Formula; Symmetry; System; Method; Remark; Result; expt.
Sn2HfRuO6; P4/mmm; on the lattice of Sn2HfZrO6; GGA-PBEsol; -; "DOS within ~0.2 eV of EF 0.395 states/eV per atom; spin polarization P close to the Fermi level -19.89 %; maximum site-projected spin moment 1.050 μ_B"; -
ordered Ga0.5Al0.5Sb; Cm; ordered Cm structure with 39% unlike-atom pairs; SCAN; doubtful: it includes the strain energy of another functional's geometry; formation energy per atom -0.2 eV per atom; -
PbSe; -; nanosheet; r²SCAN; without LO-TO splitting; highest optical phonon frequency at Γ 202 cm-1; -
CaCl2-type CaBr2; -; -2.4% (100) biaxial strain; GGA-PBEsol; -; average volume per atom 31 Å³/atom; unstrained CaBr2 (Pnnm): volume 32.74 Å³/atom (diffraction)
MnF2; -; nanosheet; PBEsol+U; -; magnetization M 1.7 Bohr magnetons per atom; -
SnPb2S2Se; Imm2; -; GGA-PBEsol; -; calculated energy band gap 0.0 eV; -
As5SbSe2Te7; P3m1; -; r²SCAN+rVV10; -; average volume per atom 28 Å³/atom; -
Sn2Co2Ni; P3m1; -; LDA; -; average volume per atom 15 Å³/atom; -